Computed values

* zinc blende chromium monotelluride: r2SCAN net moment 2.0 μB per atom [lab value: CrTe (P63/mmc): saturation moment per atom 1.065 μB (10 K, magnetisation against field)]
* orthorhombic CoInO3 (cobalt indium oxide) (No. 63): r2SCAN (remark: the magnetic order is undecided) net moment 0.0 μB per atom
* Mn2Si5N8 (P21): r2SCAN net moment 0.0 μB per atom
* trigonal MgBe2N2 (magnesium beryllium nitride) (No. 164): PBEsol net moment 0.0 μB per atom
* rhombohedral Lu2Sc6CrN9 (lutetium scandium chromium nitride) (No. 148): HSE06 net moment 0.0 μB per atom
* Sc2Ir4PtAlB2 (P4/mbm): r2SCAN net moment 0.0 μB per atom
* tetragonal iron(II) selenide (No. 136): r2SCAN net moment 0.0 μB per atom
* TiHg2 (P6/mmm): r2SCAN+D4 net moment 0.0 μB per atom
* orthorhombic LiPSSn (No. 29): r2SCAN net moment 0.0 μB per atom
* hexagonal molybdenum tribromide (No. 189): r2SCAN+rVV10 net moment 0.0 μB per atom
* monoclinic B19Ba3O7 (No. 4): r2SCAN net moment 0.0 μB per atom
* CuFeRu2O6 (R3): r2SCAN+U net moment 0.1 μB per atom
* tetragonal CeY2H6 (cerium yttrium hydride) (No. 139): r2SCAN (remark: the magnetic order is undecided) net moment 0.0 μB per atom
* rhombohedral Sr3Ni2O6 (strontium nickel oxide) (No. 167): r2SCAN+U (remark: the magnetic order is undecided) net moment 0.2 μB per atom
* orthorhombic SrY2NiO5 (strontium yttrium nickel oxide) (No. 71): r2SCAN+U net moment 0.0 μB per atom
* orthorhombic intermetallic MnFeRu2 (No. 40): r2SCAN net moment 0.0 μB per atom
* orthorhombic Ba2CrNb4O9 (barium chromium niobium oxide) (No. 47): r2SCAN net moment 0.0 μB per atom
* orthorhombic BaInNb2N5 (barium indium niobium nitride) (No. 62): r2SCAN+rVV10 net moment 0.0 μB per atom
* orthorhombic AlB4FO7 (No. 59): r2SCAN net moment 0.0 μB per atom
* orthorhombic YTi2O5 (yttrium titanium oxide) (No. 31): r2SCAN+U net moment 0.0 μB per atom
* cubic nickel(II) oxide: HSE06 net moment 0.0 μB per atom
* monoclinic La2MgSnTe6 (lanthanum magnesium tin telluride) (No. 12): r2SCAN+rVV10 net moment 0.0 μB per atom
* InAl3O6 (R32): r2SCAN net moment 0.0 μB per atom
* Tl2SnS3 (Pnma): r2SCAN+rVV10 net moment 0.0 μB per atom
* monoclinic LaRuF7 (lanthanum ruthenium fluoride) (No. 4): r2SCAN+rVV10 net moment 0.0 μB per atom
* cubic intermetallic TiFeBe4 (No. 216): r2SCAN net moment 0.0 μB per atom
* orthorhombic intermetallic YNiSn3 (No. 57): r2SCAN net moment 0.0 μB per atom
* tetragonal intermetallic Ti8MnCu7 (No. 99): r2SCAN net moment 0.0 μB per atom
* orthorhombic Cs3Ge2NaSi2 (No. 62): r2SCANh net moment 0.0 μB per atom
* VCr3Ni3 (I4mm): r2SCAN net moment 0.1 μB per atom
* monoclinic Cu2Zn2O3 (copper zinc oxide) (No. 3): r2SCAN net moment 0.0 μB per atom
* hexagonal BN4V3 (No. 186): r2SCAN net moment 0.0 μB per atom